## BiSb3Te6 [P21/m]
HSE06 results
computed band gap: 0.6 eV
expt.: BiSb3Te6 (alloy, R-3m): band gap = 0.17 eV (FTIR absorption edge)